First-principles data

compound & symmetry & system & functional & remark & result & observed \\
\hline
In₂ZnLi₂ & I4₁/amd, No. 141 & - & DFT (r2SCAN) & - & energy of formation -0.26 eV per atom & - \\
AgBaTeCl & P4/nmm, No. 129 & - & r2SCAN+rVV10 & - & net moment 0.00 μB per atom & - \\
CaCN₂ & P6₃/mmc, No. 194 & - & DFT-PBEsol & - & net moment 0.00 μB per atom & - \\
AgTlTe & Pnma, No. 62 & - & DFT (r2SCAN) & - & volume 28.5 Å³ per atom & volume = 27.63 Å³/atom (diffraction) \\
SrAl2O(BO3)2 & R32 & - & DFT (r2SCAN) & without LO-TO splitting & top optical phonon 1289 cm⁻¹ & - \\
PbInSrH & P3m1, No. 156 & element: Sr & PBEsol, harmonic & - & root-mean-square displacement of Sr along one axis at 298 K by PBEsol 0.160 Å & - \\
UTm₂SrO₇ & Cmcm, No. 63 & - & DFT (r2SCAN) & - & energy above competing phases 76 meV/atom & - \\
IrSn & P-62m & - & phonons alone in r2SCAN, at 300 K & - & mean free path of electrons at 300 K in r2SCAN 28.5 nm & - \\
Cd₈Te₇Cl₂ & Cm, No. 8 & - & r2SCAN+rVV10 & - & net moment 0.00 μB per atom & - \\
BiRb₂SbTe₄ & P2/m, No. 10 & - & r2SCAN+rVV10 & - & static permittivity 41.8 & - \\
PdGeSe & Pmn2₁, No. 31 & - & r2SCAN+rVV10 & - & net moment 0.00 μB per atom & - \\
SnCu₂S₂ & P3̄m1, No. 164 & - & DFT (r2SCAN) & - & hole mass in the heaviest direction 1.021 mₑ; holes' distance to the next band at their edge 0.74 eV; mean mass of the heavier carrier 0.58 mₑ & - \\
IrThY₃I₅ & Cm, No. 8 & - & r2SCAN+rVV10 & - & largest atomic moment 0.09 μB; magnetisation 0.03 T; size of the spin polarisation at Fermi level 3 % & - \\
KSbTe2 & R-3m & temperature: 300, carriers: holes, doping: 19 & AMSET in r2SCAN with spin-orbit coupling & - & Seebeck coefficient with 10¹⁹ holes per cm³ at 300 K by AMSET 534 μV/K & - \\
Nb₂O₅ & Pmmn, No. 59 & non-spin-polarized & r2SCAN+rVV10 & - & energy of formation -2.90 eV per atom & Nb2O5 (phase not stated): formation enthalpy = -463.2 kcal/mol (298 K) \\
Tb2Rh3In & P-3m1 & - & a learned potential, quasi-harmonic to first order, on a structure that the potential relaxed and DFT didn't & - & mean linear thermal expansion at 300 K by a learned potential 10.3 10⁻⁶/K; mean linear thermal expansion from 300 to 1000 K by a learned potential 10.5 10⁻⁶/K; mean Grüneisen parameter at 300 K by a learned potential 1.83; thermal pressure coefficient at 300 K by a learned potential 4.01 MPa/K; thermal expansion along a at 300 K by a learned potential 12.1 10⁻⁶/K; thermal expansion along b at 300 K by a learned potential 12.1 10⁻⁶/K & - \\
Sr3PbO4 & Pm-3m & - & DFT (r2SCAN) & - & energy of formation -2.52 eV per atom & - \\
MgZr2S3 & P-3m1 & - & DFT (r2SCAN) & - & width of the hyperbolic range of photon energy 0.77 eV; chroma C* 9; lightness L* 73; redness a* 5; yellowness b* 7; least plasma energy over polarisations 1.41 eV & - \\
SnMoNb & Cmcm, No. 63 & - & DFT (r2SCAN) & - & energy of formation 0.04 eV per atom & - \\
Ag₂Na₂I & R3̄m, No. 166 & - & r2SCAN+rVV10 & - & density 4.76 g/cm³; energy above competing phases 189 meV/atom; cohesive energy 2.43 eV/atom; states at Fermi level 0.15 per eV per atom & - \\
Pd₂LiH₂ & I4/mmm, No. 139 & element: Pd & a learned potential, harmonic, on a structure that the potential relaxed and DFT didn't & - & lowest optical phonon at Γ (negative if imaginary) by a learned potential 67 cm⁻¹; highest phonon at Γ without the LO shift by a learned potential 827 cm⁻¹; lowest phonon among the waves that double the cell (negative if imaginary) by a learned potential 39 cm⁻¹; most imaginary phonon (negative, or 0 if there is none) by a learned potential 0 cm⁻¹; top of the phonon spectrum by a learned potential 863 cm⁻¹; mean phonon frequency by a learned potential 393 cm⁻¹ & - \\
Nb2CSb2 & P-3m1 & - & r2SCAN+rVV10 & - & energy of formation -0.41 eV per atom & - \\
K₂GeCl₆ & P3̄m1, No. 164 & - & the Bethe-Salpeter equation (on r2SCAN's bands) & - & binding energy of the lowest singlet exciton by the Bethe-Salpeter equation 1.293 eV; height of the first bright exciton above the lowest singlet 597 meV; height of the lowest singlet exciton above the lowest triplet 230.1 meV & - \\
BeNiYSi & Cmcm, No. 63 & wavelength: 633, thickness: 10 & PBEsol, for the best-conducting or the mean polarisation & - & energy of the lowest plasmon for the best-conducting or the mean polarisation 15.34 eV & - \\
Zn2SbBF4 & P212121 & - & r2SCAN+rVV10 & - & net moment 0.00 μB per atom & - \\
ordered K₀.₅Li₁.₅Se & C2/m, No. 12 & - & DFT-PBEsol & - & electronic permittivity 4.19; lowest optical vibration at Γ 48 cm⁻¹; highest vibration at Γ, with the longitudinal shift 511 cm⁻¹; total width of the hyperbolic ranges 226 cm⁻¹ & - \\
Cs2PtI6 & Fm-3m & - & G₀W₀@r2SCAN (with r2SCAN's spin-orbit coupling added) & - & computed least direct gap by G0W0 with spin-orbit coupling 1.90 eV; computed excess of the least direct gap over the band gap by G0W0 with spin-orbit coupling 0.14 eV & - \\
Ti₂DyNaO₆ & P2₁/m, No. 11 & - & DFT (r2SCAN) & - & energy of formation -3.34 eV per atom & - \\
SrLi₆Si & R3̄m, No. 166 & - & DFT (r2SCAN) & - & energy of formation -0.11 eV per atom & - \\
CaB₂C₂ & I4/mcm, No. 140 & - & Boltzmann equation in r2SCAN & - & mean lattice thermal conductivity at 300 K by the Boltzmann equation in r2SCAN 34.94 W/(m K) & - \\
Bi₃HgRh₂ & Fmm2, No. 42 & - & DFT-PBE & - & energy of formation -0.07 eV per atom & - \\
cubic perovskite SrGeO₃ & - & - & DD-RSH-CAM with spin-orbit coupling & - & computed band gap 3.32 eV & band gap = 2.8 eV (cubic perovskite) \\